First-principles data

Formula; Space group; Case; Theory; Remark; Calculated band gap Eg [eV]; measured
GaIrFe6; R-3m; -; HSE12; -; 0.00; -
β-molybdenum disilicide; P6222; uniaxially strained by +3% along [0001]; DFT (LDA); doubtful: the gap is so narrow that the bands may be crossed or inverted; 0.11; -
LiNaGeTeO6; R3; (0001)-plane biaxial strain: -2%; hybrid DFT (HSE06); -; 5.58; -
CoPS (cobalt phosphosulfide); P21/c; -; mBEEF; -; 0.80; CoPS (pyrite-type derivative, tetragonal): band gap = 0.4 eV (298 K)
HfTi2SnS8; P3m1; at 3 GPa; HSE06+D3; -; 0.98; -
MgCd2Zn2O5; P1; -3% biaxial strain in the (001) plane, other dimensions held; hybrid DFT (HSE06); -; 2.05; -
rutile magnesium fluoride; P42/mnm; (001)-plane biaxial strain: -2%; HSE06@PBE; -; 9.60; unstrained MgF2 (P42/mnm): band gap = 12.4 eV (reflectance)
Hf2ZrGeO8; Cmmm; -; hybrid DFT (HSE06); -; 4.17; -
GaSiO3; P-31m; sheared by +0.75% between the [1-100] and [0001] axes; GW (G₀W₀@HSE06); -; 6.85; -
C4O2Se4; P21/c; at p = 6 GPa; r2SCAN+D3(BJ)-ATM; -; 2.10; -
cubic perovskite SrNbO3; Pm-3m; at 15 GPa; PBEsol+DMFT; -; 0.00; -
Cu3Se2; R32; on the lattice of Pd3Se2; HSEsol; -; 0.00; -
ScP; Pm-3m; -; hybrid DFT (HSE06); -; 0.00; ScP (Fm-3m): band gap = 1.1 eV (p to d gap)
Pb3CoMn2; Cmmm; at the lattice parameters of Mn2CoSn3; PBEsol+DMFT; -; 0.00; -
InSe (indium monoselenide); -; 2D sheet, uniaxial strain εxx = +1.6%, x ∥ shortest lattice vector; PBE0@PBE; -; 2.74; -
A15 Mo3Si; Pm-3n; -4.5% uniaxial strain along [001]; DFT-PBEsol; -; 0.00; unstrained Mo3Si (Pm-3n): band gap = 0 eV (a metal, no gap)
TiBr2I2; Cmmm; sheared by +1.8% between the [001] and [100] axes; vdW-DF2; -; 0.23; -
ZnPtHfMg; P42/mmc; (001)-plane biaxial strain: +3.6%; r2SCAN+rVV10; -; 0.00; -
Zn2Au2Sr; P4/nmm; at the lattice parameters of SrAu2Al2; hybrid DFT (HSE06); -; 0.00; -
Ti2SnSrO6; R3; -; hybrid DFT (HSE06); -; 3.28; -
Ru6TiSi5; Cmmm; uniaxially strained by -1% along [010]; hybrid DFT (HSE06); -; 0.00; -
C10H10FeN4O10; P-1; at 4.5 GPa; B3LYP; -; 2.32; -
W4C3; R-3m; -; HSE12+SOC; -; 0.00; -
GaAl3P4S12Se4; P1; (001)-plane biaxial strain: -1%; hybrid DFT (HSE06); -; 3.07; -
In6GaN7; R3; -; r2SCAN0; -; 1.67; -
Ta3SBr7; Cm; uniaxially strained by -1.5% along [010]; DFT (LDA); -; 0.73; -
TaZrS2Te2; P3m1; uniaxially strained by -3.6% along [1-100]; WC; -; 0.00; -
Ga3Al3Sb2PAs3; Cm; +3% uniaxial strain along [100], other dimensions held; DFT (r2SCAN); -; 1.17; -
SnZnY2O6; C2/m; at p = 7.5 GPa; DD-RSH-CAM; -; 5.91; -
AlGa2Sb2P; Imm2; -; hybrid DFT (HSE06); -; 1.26; -
CaAu5Si2; Immm; +1% uniaxial strain along [010]; hybrid DFT (HSE06); -; 0.00; -
CoCuS2; P63/mmc; -; DFT-PBEsol; -; 0.15; -